DFT results

- Li2CdSi (space group F-43m): PBEsol formation energy -0.24 eV atom⁻¹
- Hf4Pd3Au (space group Pm, no. 6): MACE-MPA-0 (machine-learned potential) lowest zone-center optical phonon frequency (negative if imaginary) 53.49 1/cm
- ordered Mo0.75W0.25Te2 (space group Imm2, no. 44), +1.5% (010) biaxial strain, out-of-plane dimension fixed: r2SCAN+rVV10 m_h* (harmonic average over directions) 1.236 m_0, strain-induced change in total energy 5.395 meV atom⁻¹, avg. in-plane stress (+ = tension) 2.286 GPa
- NbRu5PtAl5 (space group I-4m2): HSEsol+SOC computed band gap 0.00 eV
- Ce2O3 (space group P-3m1), -4.5% biaxial strain in the (11-20) plane: rVV10+SOC electronic density of states near the Fermi level (within about 0.2 eV) 1.587 states/eV per atom, largest on-site spin moment 0.863 Bohr magnetons, largest orbital moment magnitude on any atom 0.525 Bohr magnetons
- Na2LaBiSe4 (space group P2/m): WC computed band gap 1.53 eV
- Zn4SeTe2S (space group Cm, no. 8), -0.8% strain applied along the [001] axis: MACE-MPA-0 (machine-learned potential) average volume per atom 25.7 Å3/atom
- CuFeSb (space group P4/nmm, no. 129): PET-OMat-S (machine-learned potential) B_0 92 GPa
- In2TiSe3 (space group P21/m, no. 11): rev-vdW-DF2 formation energy -0.73 eV atom⁻¹
- Ti2NbHfSi4 (space group Pmmm, no. 47): WC electronic density of states near the Fermi level (within about 0.2 eV) 0.579 states/eV per atom
- CaCdCu4O6 (space group Pmm2, no. 25), under biaxial strain of -0.5% in the (001) plane: PBEsol electronic density of states near the Fermi level (within about 0.4 eV) 0.288 states/eV per atom, strain-induced change in total energy 0.295 meV atom⁻¹, avg. in-plane stress (+ = tension) -0.750 GPa
- Sc5C (space group R-3m, no. 166): MACE-MPA-0 (machine-learned potential) elastic stiffness constant C44 26.26 GPa, ν_H 0.252, longitudinal wave velocity of the polycrystalline aggregate 5.787 km s⁻¹, polycrystalline shear wave velocity 3.334 km s⁻¹, Debye temperature Θ_D from the average sound velocity 398.1 K
- alpha-AgGaO2 (space group R-3m), +1.6% uniaxial strain along [0001]: HSE06 average Poisson strain -0.322 %
- Co3Pd2Ge3 (space group P3m1, no. 156): HSE06 magnetic moment 0.62 μB/atom
- CsHgNO3Cl2 (space group P63/mmc), +0.5% biaxial strain in the (10-10) plane: r²SCAN average volume per atom 21.9 Å3/atom
- LaZr2Pd2 (space group I4/mmm, no. 139): BEEF-vdW formation energy -0.42 eV atom⁻¹
- Al5Te6 (space group C2/m, no. 12), cell parameters taken from In5Te6: PBEsol B_0 18 GPa
- VNi2Si (space group P21/m, no. 11), P = 20 GPa: r²SCAN electronic density of states near the Fermi level (within about 0.2 eV) 0.579 states/eV per atom
- MgTa2O6 (space group P42/mnm, no. 136), under biaxial strain of -3% in the (001) plane: HSE06 electron effective mass m* 1.30 m_0
- Tl2MgFCl3 (space group Immm, no. 71): HISS computed band gap 3.60 eV
- VCo (space group Pm-3m, no. 221), +1.5% strain applied along the [111] axis: r²SCAN magnetic moment 0.98 μB/atom
- ordered Ta0.5Nb0.5Rh3 (space group P4/mmm, no. 123): PET-OMAD-S (machine-learned potential) formation energy -0.59 eV atom⁻¹
- LuSF (space group P4/nmm): B3PW91 average volume per atom 15.6 Å3/atom [measured: LuSF (R-3m): volume = 18.72 Å³/atom (diffraction)]
- AlCuS2 (space group R-3m), on the lattice of ScCuS2: B1WC computed band gap 2.75 eV [measured: unstrained AlCuS2 (chalcopyrite): band gap = 3.5 eV (approximate)]
- Cs2HfBr5I (space group I4mm, no. 107), +2% (110) biaxial strain, out-of-plane dimension fixed: PBEsol computed band gap 2.66 eV
- TiFe3Al2 (space group P4/mmm, no. 123), under biaxial strain of -1.2% in the (001) plane: MN15-L (remark: doubtful) computed band gap 0.00 eV
- BaSr2CaSb2O (space group I4mm, no. 107): MACE-MPA-0 (machine-learned potential) average volume per atom 31.4 Å3/atom
- AgZn2GaS2Se2 (space group Cm, no. 8): r²SCAN electron effective mass m* 0.18 m_0
- BaSr2FeO5 (space group Immm), spins alternating (001) planes: HSE06 largest on-site spin moment 2.571 Bohr magnetons
- Sc2AsS (space group R-3m, no. 166): HSE06 computed band gap 0.00 eV
- CoMoIrRh (space group Pmmm, no. 47): OFR2 formation energy -0.14 eV atom⁻¹
- PdAg2Se (space group Cmcm), -2.25% biaxial strain in the (001) plane: PBEsol average volume per atom 17.4 Å3/atom